At the HSE06 level, AgVCl₅ (P-1) shows a volume of 29 Å^3/atom. At the r²SCAN level, Li2La2Co15 (R-3m) shows a volume of 13 Å^3/atom. According to r²SCAN+rVV10, Ag₅Te₄ (I4/m) has a volume of 24 Å^3/atom. At the r²SCAN level, Nb₄O₅ (I4/m) shows a volume of 11 Å^3/atom. Experimentally, Nb4O5 (P42/nmc) has a volume of 11.83 Å³/atom (diffraction). At the r²SCAN+rVV10 level, Ba4Si3Br2 (P21/m) shows a volume of 34 Å^3/atom. Experimentally, Ba4Si3Br2 (P21/c) has a volume of 31.82 Å³/atom (diffraction). According to r²SCAN+rVV10, SrS2 (I4/mcm) has a volume of 24 Å^3/atom. At the r²SCAN+rVV10 level, NaBaBO₃ (C2/m) shows a volume of 13 Å^3/atom. When it is measured, the volume is 13.52 Å³/atom (296 K, diffraction). At the r²SCAN level, Fe₂Pt₃ (Fdd2) shows a volume of 14 Å^3/atom. According to r²SCAN, NbMn2NiP2 (Pmc21) has a volume of 13 Å^3/atom. At the r²SCAN level, half-Heusler TiNiSb shows a volume of 17 Å^3/atom. In the lab, it shows a volume of 16.87 Å³/atom (diffraction). At the PBEsol level, SrCu₂O₂ (I4₁/amd) shows a volume of 14 Å^3/atom. At the r²SCAN level, RhPSe (Pbca) shows a volume of 17 Å^3/atom. At the r²SCAN level, Ba₃P₁₄ (P2₁/c) shows a volume of 26 Å^3/atom. Measurements on it find a volume of 24.94 Å³/atom (diffraction). At the r²SCAN+rVV10 level, MnC₄N₄H₂₀Te₂ (P-1) shows a volume of 10 Å^3/atom. At the r²SCAN level, BaTcO₃ (Pm-3m) shows a volume of 13 Å^3/atom. At the r²SCAN+rVV10 level, NaSrAs (P-62m) shows a volume of 27 Å^3/atom. In the lab, NaSrAs (P-62m) shows a volume of 27.04 Å³/atom (diffraction). According to r²SCAN0, yavapaiite-type BaGe(PO₄)₂ has a volume of 13 Å^3/atom. When it is measured, the volume is 12.95 Å³/atom (293 K, diffraction). At the r²SCAN level, MgCr2B2 (I4/mmm) shows a volume of 11 Å^3/atom. According to r²SCAN, Fe₆Zn₅ (C2/m) has a volume of 13 Å^3/atom. According to r²SCAN, CeNiGa₂ (Cmmm) has a volume of 19 Å^3/atom. According to r²SCAN, zirconium monogermanide (Pnma) has a volume of 19 Å^3/atom. According to PBEsol, C15 LaRu2 (Fd-3m) has a volume of 18 Å^3/atom. Experiment gives LaRu2 (Fd-3m) a volume of 19.05 Å³/atom (diffraction). At the r²SCAN level, cadmium diarsenide (I4₁22) shows a volume of 25 Å^3/atom. At the r²SCAN+rVV10 level, HZO (P-1) shows a volume of 12 Å^3/atom. According to r²SCAN, Sc₃TaN₄ (Pm-3m) has a volume of 11 Å^3/atom. At the r²SCAN+rVV10 level, SbTe (P-3m1) shows a volume of 32 Å^3/atom. At the r²SCAN+rVV10 level, NbCoAs (Pnma) shows a volume of 14 Å^3/atom. According to r²SCAN, TbAgGa2 (Cmcm) has a volume of 19 Å^3/atom. According to r²SCAN, η-carbide-type Ti₄Ni₂O has a volume of 13 Å^3/atom. When it is measured, the volume is 12.98 Å³/atom (diffraction). At the HSE06+D3 level, ZrGeO₃ (R-3) shows a volume of 15 Å^3/atom. At the r²SCAN+rVV10 level, KGe₂N₃ (Cmc2₁) shows a volume of 13 Å^3/atom. According to r²SCAN, ZrCrAs (P-62m) has a volume of 17 Å^3/atom.